Simulation summary

Calculations on the (100) surface of V8Ni (space group I4/mmm) (17.4 Å film) with MEAM (force field) yield a surface formation energy of 2.59 J/m2.
With LC-ωPBE, we obtain for ordered Hf₀.₂₅Zr₀.₇₅MnRhGe (space group No. 215) a theoretical electronic band gap of 4.90 eV.
With DFT (PBEsol), we obtain for a (010) film of Ag2AlF5 (about 14 Å thick (on the ordered crystal's own axes), with Br for the outermost F) a theoretical direct gap E_g,dir of 0.616 eV.
With HSE06 hybrid DFT, we obtain for a (100)-oriented film of In1 Sc1 Zr1 (t ≈ 8 Å, outermost In atoms replaced with Tl) a WF of 3.04 eV.
With DFT (PBEsol), we obtain for Au1 Ni1 Pd1 Ti1 (space group No. 119) a single-crystal elastic constant C13 of 157.5 GPa, a single-crystal elastic constant C33 of 293.6 GPa, a single-crystal elastic constant C44 of 102.5 GPa, a ν_VRH of 0.331, a polycrystalline P-wave velocity of 5.002 km/s and an isotropic aggregate V_S of 2.515 km/s.
Calculations on a (101)-oriented film of Ga2 Ni2 Sr1 (approximately 12 Å thick, indexed in the unit cell of the ordered structure) with HISS+SOC yield a theoretical electronic band gap of 0.00 eV.
With PBEsol+DMFT, we obtain for a neutral B-on-Al antisite (B_{Al}) in Al2 B1 Fe6 (space group No. 189) (cell size N_atoms = 27) a largest screened d-shell local moment in the paramagnetic phase of 1.789 Bohr magnetons and a highest instantaneous on-site magnetic moment of the d electrons of 2.297 Bohr magnetons.
Calculations on Hf2 Se10 Sn2 Ta1 (space group No. 12) with r2SCAN meta-GGA (remark: doubtful: it includes the strain energy of another functional's geometry) yield a heat of formation of -0.94 eV atom⁻¹.
Calculations on Ca2 F1 N1 (space group No. 227) with r2SCAN+D3(BJ) yield an average volume per atom of 15.0 Å³ per atom.
Calculations on a neutral interstitial N atom (Nᵢ) in Hf4 O1 (space group No. 148) (cell size N_atoms = 30) with r2SCAN meta-GGA yield a max. displacement of host atoms of 0.053 Å.
With r2SCAN meta-GGA, we obtain for the (010) surface of Al5P2As2Sb (space group Cm) (8.0 Å film) an IP of 5.60 eV.
With DFT (PBEsol), we obtain for ordered Rb₀.₅K₀.₅HI₂ (space group No. 97) an average volume per atom of 35.1 Å³ per atom.
Calculations on the (0 0 1) face of monoclinic PbSeO₄ (film 10.5 angstroms in thickness) with HSE06 hybrid DFT yield a theoretical electronic band gap of 5.12 eV. In the lab, bulk PbSeO4 (P21/c) shows a band gap of 4.3 eV (powder, diffuse reflectance).
With PET-OMat-S (machine-learned potential), we obtain for Mo on the Nb site (Mo_{Nb}) in Nb2 Pd1 (space group No. 69) (1-in-18 replacement) a substitution energy E_sub of 0.22 eV.
With HISS, we obtain for the (11-20) surface of Sn4GeTe5 (space group R-3m) (4.4 Å film) a theoretical electronic band gap of 1.10 eV.
With DFT (PBEsol), we obtain for Ta6 Ti1 W5 (space group No. 71) a Debye temperature derived from elastic moduli of 291.1 K.
With r2SCAN meta-GGA, we obtain for the (0 0 1) face of Ag1 Cu1 (space group No. 65) (film 6.9 angstroms in thickness) a surface formation energy of 1.30 J/m2.
Calculations on Mg2 Pb3 S2 Se3 (space group No. 44) with HSE06 hybrid DFT yield a theoretical electronic band gap of 1.17 eV.
Calculations on the (10-10) face of Al2 Cu4 Zn3 (space group No. 164) (film 10.8 angstroms in thickness) with r2SCAN+rVV10 yield a mean density of states in a window of roughly ±0.2 eV centred on E_F of 0.308 states/eV per atom.
With DFT-LDA, we obtain for Mo on the W site (Mo_{W}) (next to 7 Ta and 7 W) in Ta7 W5 (space group No. 65) (1-in-10 replacement) a mean density of states in a window of roughly ±0.4 eV centred on E_F of 0.821 states/eV per atom.
Calculations on a neutral interstitial H atom (Hᵢ) in Cl1 O4 Sb3 (space group No. 13) (cell size N_atoms = 32) with HSE06 hybrid DFT (remark: doubtful: a missing or small moment may come from starting with too little spin, or none) yield a theoretical largest gap near E_F of 2.347 eV and a theoretical occupied-unoccupied gap of 0.000 eV.
Calculations on Rb on the Cs site (Rb_{Cs}) (site 2 of 2) in Cs1 F4 Fe1 (space group No. 129) (1-in-4 replacement) with DFT (PBEsol) (remark: not the ground state) yield a net magnetic moment of the simulation cell (spin only) of 20 Bohr magnetons and a maximum local spin moment of 4.172 Bohr magnetons.
Calculations on Au1 Ba2 P1 (space group No. 166) with mBEEF (remark: doubtful) yield a hole effective mass (harmonic mean over directions) of 1.471 m_e.
Calculations on the (1 1 0) face of Li1 Mg1 Pd1 Sn1 (space group No. 216) (film 4.5 angstroms in thickness) with DFT-LDA yield a mean density of states in a window of roughly ±0.2 eV centred on E_F of 0.451 states/eV per atom.